Calculations on a (110) film of NaI (about 11 Å thick, with Li for the outermost Na) with PBEsol+D3(BJ) yield an ionization potential of 5.82 eV.
With PBE+D3(BJ), we obtain for the (101̄0) NaBaBi surface (space group P6̄2m) (22.3 Å thick film) an ionization potential of 2.62 eV.
With DFT-LDA, we obtain for an isolated sheet of 3R-MoSSe (space group R3m) (3L) (remark: doubtful) an ionization potential of 4.00 eV.
Calculations on an isolated sheet of silicon monophosphide with DFT (PBEsol) yield an ionization potential of 5.78 eV.
Calculations on the (11-20) surface of wurtzite GaAs (space group P63mc) (6.1 Å film) with r2SCAN meta-GGA yield an ionization potential of 5.58 eV. In the lab, GaAs (F-43m) shows an ionisation energy of 5.4 eV (clean surface prepared in UHV, approximate).
With r2SCAN meta-GGA, we obtain for the (010) Ga₃AlAs₂P₂ surface (space group Cm) (7.9 Å thick film) an ionization potential of 5.51 eV.
Calculations on the (110) surface of AlSb (space group F-43m) (10.9 Å film) with HSEsol yield an ionization potential of 5.33 eV. As measured, it has an ionisation energy of 5.15 eV (single crystal, (110) face, photoelectric threshold).
Calculations on the (11-20) surface of ZnSiN2 (space group R3m) (9.3 Å film) with HSE06@PBE yield an ionization potential of 6.40 eV.
With DFT (PBE), we obtain for the (110) hafnium(IV) silicate surface (space group F4̄3m) (11.7 Å thick film) an ionization potential of 5.50 eV.
With SCAN, we obtain for the (001) rock-salt magnesium selenide surface (space group Fm3̄m) (8.2 Å thick film) an ionization potential of 5.62 eV.
With BLYP+D3, we obtain for an isolated sheet of BiSbSeTe₂ an ionization potential of 4.83 eV.
With HSE06@PBE, we obtain for the (110) cristobalite-like germanium(IV) selenide surface (space group I4̄2d) (10.2 Å thick film) an ionization potential of 6.70 eV.
With PBE+D3(BJ), we obtain for an isolated sheet of hafnium trisulphide (space group P2₁/m) (2L) an ionization potential of 5.87 eV.
With DFT (PBE), we obtain for the (112̄0) TlGaPAs surface (space group P3m1) (6.1 Å thick film) an ionization potential of 5.14 eV.
With PBE+D3(BJ), we obtain for the (110) rock-salt caesium iodide surface (8.1 Å thick film) an ionization potential of 4.98 eV. Measurements on CsI (Pm-3m) find an ionisation energy of 6.4 eV (photoemission threshold).
With HSE06 hybrid DFT, we obtain for the (101̄0) Na3As-type trilithium phosphide surface (7.3 Å thick film) an ionization potential of 4.04 eV.
With r2SCAN+rVV10, we obtain for an isolated sheet of In₂TeSe (space group Cm) (2L) an ionization potential of 5.56 eV.
Calculations on the (100) TiWO₅ surface (space group Pmn2₁) (7.6 Å thick film) with r2SCAN meta-GGA yield an ionization potential of 7.27 eV.
With DFT (PBE), we obtain for the (11-20) surface of GeS (space group R3m) (15.0 Å film) an ionization potential of 5.09 eV. In experiments on GeS (orthorhombic layered, Pnma), the ionisation energy is 5.74 eV (XPS).
With HSE06@PBE, we obtain for the (001) tetragonal strontium tungsten oxide surface (8.9 Å thick film) an ionization potential of 8.43 eV.
Calculations on the (010) strontium zinc tungstate surface (space group P2₁/c) (8.5 Å thick film) with DFT (PBE) yield an ionization potential of 5.78 eV.
Calculations on an isolated sheet of In₃GaSe₄ (space group Cm) (1L) with DFT-LDA (remark: doubtful) yield an ionization potential of 5.90 eV.
With HSE06@PBE, we obtain for a (100) thin film of SrCdGeTe₄ (thickness ≈ 13 Å, indices referred to the ordered cell, S substituted for the outermost Te) an ionization potential of 5.72 eV.
With HSE03, we obtain for the (112̄0) MgZn₃O₄ surface (space group R3̄m) (7.6 Å thick film) (remark: doubtful: the step to a band edge, which was taken from another method's bands, may not hold here) an ionization potential of 5.48 eV.